{"formula": "Sr2PdLi", "sg": "P4/mmm", "xc": "DFT (r2SCAN)", "enthalpy of formation [eV/atom]": -0.27}
{"formula": "Cr8Os", "sg": "I4/mmm", "xc": "DFT (r2SCAN)", "remark": "doubtful: a missing or small moment may come from starting with too little spin, or none", "enthalpy of formation [eV/atom]": 0.27}
{"formula": "TaRu7", "sg": "Fm-3m", "xc": "DFT (r2SCAN)", "enthalpy of formation [eV/atom]": -0.04}
{"formula": "Na6O2ClBr", "sg": "Cmmm", "xc": "WC", "remark": "doubtful: it includes the strain energy of another functional's geometry", "enthalpy of formation [eV/atom]": -1.45}
{"formula": "In2AlAs3", "sg": "Cmcm", "xc": "DFT-PBEsol", "enthalpy of formation [eV/atom]": -0.09}
{"formula": "IrGe", "sg": "P213", "xc": "DFT-PBEsol", "enthalpy of formation [eV/atom]": -0.21, "measured": "IrGe (Pnma): formation enthalpy = -66.2 kJ/mol (by direct synthesis calorimetry)"}
{"formula": "Hf5PbSe8", "sg": "C2/m", "xc": "PET-MAD-S 1.6 (machine-learned potential)", "remark": "doubtful: it includes the strain energy of another functional's geometry", "enthalpy of formation [eV/atom]": -1.17}
{"formula": "C8H6I4", "sg": "P-1", "xc": "HSE06+D3(BJ)", "remark": "doubtful: it includes the strain energy of another functional's geometry", "enthalpy of formation [eV/atom]": -0.04}
{"formula": "CoNi2Ge4", "sg": "R-3m", "xc": "MACE-MPA-0 (machine-learned potential)", "enthalpy of formation [eV/atom]": -0.18}
{"formula": "Nb8Si", "sg": "I4/mmm", "xc": "r2SCAN+SOC", "enthalpy of formation [eV/atom]": -0.13}
{"formula": "H8Co3P2O12", "sg": "P21/c", "xc": "hybrid DFT (HSE06)", "enthalpy of formation [eV/atom]": -1.60}
{"formula": "TiTa2NiSi4", "sg": "Pm", "xc": "DFT-PBEsol", "enthalpy of formation [eV/atom]": -0.48}
{"formula": "ZrRhAu", "sg": "I4mm", "xc": "MACE-MPA-0 (machine-learned potential)", "enthalpy of formation [eV/atom]": -0.68}
{"formula": "Zr2CoSb", "sg": "P2_1/m", "xc": "DFT-PBEsol", "enthalpy of formation [eV/atom]": -0.60}
{"formula": "Sn3GeSi2", "sg": "C222_1", "xc": "SCAN", "enthalpy of formation [eV/atom]": 0.15}
{"formula": "Li3MgMo2Pd18", "sg": "I4mm", "xc": "DFT-PBEsol", "enthalpy of formation [eV/atom]": -0.23}